First-principles data

| Compound | Space group | Case | Theory | Average volume per atom [A^3/atom] | expt. |
|---|---|---|---|---|---|
| FeGeN2 | P63/mmc | - | r2SCAN | 10.2 | - |
| hexagonal iron germanide | - | -2.4% uniaxial strain parallel to [1-100] | r2SCAN+rVV10 | 14.4 | unstrained FeGe (P213): volume 12.89 Å³/atom (diffraction) |
| silver tetraiodomercurate (Ag2HgI4) | P-42m | - | optB88-vdW | 38.8 | volume 36.41 Å³/atom (diffraction) |
| BaPdGaSi2 | I4mm | - | mBEEF | 20.4 | - |
| WPtCu | P4/nmm | (110)-plane biaxial strain: +2% | PBEsol | 14.2 | - |
| Al4TeSeS2 | R3m | at 4 GPa | HSE06+D3(BJ) | 21.7 | - |
| Ag2MgGeTe4 | I-4 | - | PBEsol0 | 30.8 | - |
| PtPb | P63/mmc | - | r2SCAN+SOC | 22.1 | volume 21.49 Å³/atom (diffraction) |
| WRhCu4 | F-43m | - | r2SCAN | 12.3 | - |
| ordered Sn0.5Ge0.5 | P-6m2 | - | GFN1-xTB (tight binding) | 28.7 | - |
| MgZnPb2Br8 | C2/m | - | rVV10 | 30.9 | - |
| Zr4CuZn | P4/mmm | - | MACE-MPA-0 (machine-learned potential) | 20.0 | - |
| rock-salt tin telluride | - | - | PBEsol | 31.0 | volume 31.11 Å³/atom (diffraction) |
| Rh5Mg | Cmmm | - | PET-OMAD-S (machine-learned potential) | 13.8 | - |
| nitrosyl fluoride (NOF) | P212121 | at 3 GPa | rVV10 | 11.4 | - |
| ZnGa2GeN4 | Pmm2 | - | PET-OMat-S (machine-learned potential) | 11.8 | - |
| Ca2LaCu | P4mm | - | r2SCAN | 32.4 | - |
| KTaSe2 | P-6m2 | - | LDA | 21.2 | - |
| ZrS2 | Pca21 | - | MACE-MPA-0 (machine-learned potential) | 20.2 | - |
| Cs2KRbSe2 | P-4m2 | - | GAM | 49.0 | - |
| WMoSi | Pmmn | - | PBEsol | 14.7 | - |
| barium disulfide (BaS2) | Immm | (010)-plane biaxial strain: +3.6% | PBEsol | 30.6 | unstrained BaS2 (C2/c): volume 29.04 Å³/atom (diffraction) |
| SnPt3S6Se2 | P3m1 | - | optPBE-vdW | 21.6 | - |
| LiCu3 | R-3m | - | r2SCAN | 11.5 | - |